Simulation summary

Q: What does vdW-DF2 give for Ti3Cd (space group P63/mmc)?
A: The volume is 19.0 Å³ per atom.

Q: What does r2SCAN give for NbSb (space group P2$_{1}$3, No. 198)?
A: The volume is 20.1 Å³ per atom.

Task: estimate the LDA result for Heusler GaMnCo$_{2}$ (space group Fm$\bar{3}$m, No. 225) (+1.5% [111] uniaxial strain).
Answer: volume 10.9 Å³ per atom

Q: What does PBEsol give for Ba2AlNbO6 (space group Fm-3m) (+2% uniaxial strain along [111])?
A: The volume is 12.6 Å³ per atom.

Experiment gives BeO (P63mc) at ambient pressure a volume of 6.90 Å³/atom (diffraction).
Q: What does Tersoff (force field) give for beryllium oxide (space group P6$_{3}$/m, No. 176) (6 GPa)?
A: The volume is 9.0 Å³ per atom.

Q: What does PBEsol give for Ga$_{5}$P$_{4}$Sb (space group R3m, No. 160) (4.5 GPa)?
A: The volume is 20.5 Å³ per atom.

Measurements on Sn2Ir (Fm-3m) find a volume of 21.22 Å³/atom (diffraction).
Task: estimate the HSE12 result for Sn$_{2}$Ir (space group Fm$\bar{3}$m, No. 225).
Answer: volume 21.1 Å³ per atom

Q: What does HSE12s give for V$_{2}$ZrScAs$_{2}$ (space group I4mm, No. 107)?
A: The volume is 16.3 Å³ per atom.

Measurements on unstrained BP (F-43m) find a volume of 11.68 Å³/atom (diffraction).
Q: What does r2SCAN give for c-boron phosphide (+2% [110] uniaxial strain)?
A: The volume is 11.9 Å³ per atom.

Task: estimate the PBEsol result for TiRu3B (space group Pm-3m).
Answer: volume 12.9 Å³ per atom

Task: estimate the SOGGA result for Hg$_{3}$MgSeTe$_{3}$ (space group R3m, No. 160).
Answer: volume 32.5 Å³ per atom

Task: estimate the SevenNet-l3i5 (machine-learned potential) result for Al$_{2}$CuNiRu (space group I4mm, No. 107) (+1.2% [110] uniaxial strain).
Answer: volume 12.7 Å³ per atom

Task: estimate the r²SCAN+rVV10 result for PbZr$_{3}$Ba$_{4}$O$_{12}$ (space group Im$\bar{3}$m, No. 229) (-0.8% [111] uniaxial strain).
Answer: volume 14.9 Å³ per atom

Q: What does BEEF-vdW give for MgScRuCu (space group F-43m)?
A: The volume is 16.3 Å³ per atom.

Q: What does r2SCAN give for Mg$_{3}$HgTe$_{4}$ (space group Amm2, No. 38) (+1% [001] uniaxial strain)?
A: The volume is 34.3 Å³ per atom.

Q: What does PBEsol give for NbTaC$_{2}$ (space group R3m, No. 160)?
A: The volume is 11.2 Å³ per atom.

Task: estimate the r2SCAN result for Na$_{3}$K$_{3}$Sb$_{2}$AsH$_{3}$ (space group R3, No. 146).
Answer: volume 27.7 Å³ per atom

Q: What does OFR2 give for CaAgRbH$_{4}$ (space group I4mm, No. 107)?
A: The volume is 18.0 Å³ per atom.

Task: estimate the r²SCAN+SOC result for In$_{2}$NP (space group R3m, No. 160).
Answer: volume 20.3 Å³ per atom

Task: estimate the r2SCAN result for Al$_{2}$GaIn$_{2}$As$_{5}$ (space group R3m, No. 160).
Answer: volume 25.0 Å³ per atom

Task: estimate the rev-vdW-DF2 result for HfY$_{2}$N$_{3}$ (space group P$\bar{3}$m1, No. 164).
Answer: volume 13.3 Å³ per atom

Q: What does LDA give for GaInB$_{2}$N$_{4}$ (space group Amm2, No. 38) (+1.2% [010] uniaxial strain)?
A: The volume is 9.1 Å³ per atom.

Q: What does PBEsol give for PdLaSi (space group P$\bar{6}$m2, No. 187)?
A: The volume is 21.8 Å³ per atom.

Q: What does PBEsol give for Bi$_{2}$Mg$_{2}$S$_{4}$BrCl (space group Cm, No. 8)?
A: The volume is 22.7 Å³ per atom.

In experiments on HgTe (F-43m), the volume is 33.85 Å³/atom (diffraction).
Task: estimate the PBEsol+D3(BJ) result for zinc-blende mercury telluride.
Answer: volume 33.3 Å³ per atom

Q: What does MS-PBEl give for Pd$_{3}$AuW$_{2}$ (space group Pmm2, No. 25)?
A: The volume is 15.0 Å³ per atom.

Experimentally, CdTe (F-43m) has a volume of 34.01 Å³/atom (diffraction).
Task: estimate the PBEsol result for cinnabar cadmium telluride (space group P3$_{1}$21, No. 152).
Answer: volume 30.5 Å³ per atom

Q: What does HSE06 give for AgHg$_{3}$ (space group Cmmm, No. 65)?
A: The volume is 22.5 Å³ per atom.

Task: estimate the r2SCAN result for GaInPSb (space group Pmm2, No. 25).
Answer: volume 27.1 Å³ per atom

Task: estimate the PBEsol result for Rh$_{6}$Sc$_{2}$B (space group Fm$\bar{3}$m, No. 225).
Answer: volume 13.8 Å³ per atom

Task: estimate the PET-OMat-S (machine-learned potential) result for HfAuGa (space group F-43m) (+3% biaxial strain in the (001) plane).
Answer: volume 21.0 Å³ per atom

Q: What does r²SCAN+SOC give for LaAg2Sn2 (space group I4/mmm)?
A: The volume is 24.7 Å³ per atom.